DFT results

strontium zirconium lead oxide (Sr2ZrPbO6) (P4/mmm) by SevenNet-l3i5 (machine-learned potential) (remark: without LO-TO splitting) => highest zone-center phonon frequency 739 cm-1
tetragonal BaPbO3 by r²SCAN (remark: doubtful: it includes the strain energy of another functional's geometry) => formation energy -1.96 eV/atom
C2 Mo1 Si1 (P3m1), (10-10) plane strained biaxially by +3% by PET-MAD-S 1.6 (machine-learned potential) => lowest optical phonon at the zone centre (negative if imaginary) 165.2 cm⁻¹
Ag1 In1 O1 Te1 (P3m1) by DFT-LDA => density of states within about 0.2 eV of the Fermi level 0.444 states/eV per atom, mean Fermi velocity 4.529 10⁵ m/s
CrVO4-type FePO4, (001) plane strained biaxially by -1% by GGA-PBE => largest spin moment on one atom 3.999 μB, energy relative to the unstrained cell 1.880 meV/atom, mean in-plane stress, positive in tension -2.375 GPa; vs experiment: FePO4 (Pnma): ordered moment = 4.15 μB (for Fe, at 2 K, by neutron diffraction, on a powder)
Al2 In2 N3 P1 (Pmm2), -1.5% [100] uniaxial strain by DFT-LDA => density of states within about 0.2 eV of the Fermi level 0.092 states/eV per atom, energy relative to the unstrained cell 1.686 meV/atom, uniaxial stress, positive in tension -2.285 GPa
As2 Ge2 Te5 (P-3m1), P = 0.5 GPa by r²SCAN (remark: doubtful: the gap is so narrow that the bands may be inverted) => hole mass (harmonic mean over directions) 0.036 m_e
ScCu2InO4 (C2/m) by optB86b-vdW (remark: doubtful: it includes the strain energy of another functional's geometry) => formation energy -1.89 eV/atom
neodymium nickel germanide (Nd3NiGe2) (Pnma) by GGA-PBE => volume 24.7 Å³/atom
Y3LuO6 (R3), +3.6% biaxial strain in the (0001) plane, other dimensions held by GGA-PBE => mean electron effective mass 0.45 m_e
Cd1 O2 Se1 Zr1 (P4/mmm) by PET-OMat-S (machine-learned potential) => shear modulus (Hill average) 43.85 GPa, Young's modulus (Hill average) 113.2 GPa, elastic constant C11 317.2 GPa, elastic constant C12 74.01 GPa, elastic constant C13 19.92 GPa, elastic constant C33 97.47 GPa
indium aluminum nitride (In2AlN3) (Cmc2_1) by PBEsol+D3(BJ) => volume 13.5 Å³/atom
Ga3 In1 S2 Se2 (P3m1), (10-10) plane strained biaxially by +3.6% by PBE+D3(BJ) => volume 25.6 Å³/atom
Ge2SSe, sheet by PBE0@PBE => electron affinity 2.76 eV
samarium titanium aluminum oxide (Sm2TiAlO6) (P4/mmm) by GGA-PBE => formation energy -3.16 eV/atom
Ti3Pt3Ge2Si (P3m1), -0.5% biaxial strain in the (0001) plane by GGA-PBE => strain normal to the (0001) plane 0.381 %
thallium gallium telluride (TlGaTe2) (R-3m) by RPBE (remark: doubtful) => mean Fermi velocity 6.835 10⁵ m/s
As2 Cl12 Cs4 Mg1 (R-3m), +1% (10-10) biaxial strain, out-of-plane dimension fixed by PBE+D3(BJ) => hole mass (harmonic mean over directions) 1.959 m_e
S1 Se1 Ta1, 2D sheet, isotropic in-plane strain of +1% by GGA-PBE (remark: doubtful) => work function 5.73 eV
strontium titanium tin oxide (Sr2TiSnO6) (I4/m), +1% [110] uniaxial strain by vdW-DF-C09 => energy relative to the unstrained cell 0.995 meV/atom, uniaxial stress, positive in tension 2.486 GPa
scandium indium gallium oxide (Sc2InGaO6) (R3), (10-10) plane strained biaxially by -2.25% by GGA-PBE => energy relative to the unstrained cell 10.12 meV/atom, mean in-plane stress, positive in tension -6.043 GPa
gallium indium nitride (Ga5InN6) (P3m1) by PET-MAD-S 1.6 (machine-learned potential) => formation energy -0.54 eV/atom
strontium nickel oxide (Sr3Ni2O5) (Immm), (100) plane strained biaxially by -2.4% by PBE+U => largest spin moment on one atom 1.162 μB
KAgCl2 (P-3m1) by GGA-PBEsol => mean electron effective mass 0.37 m_e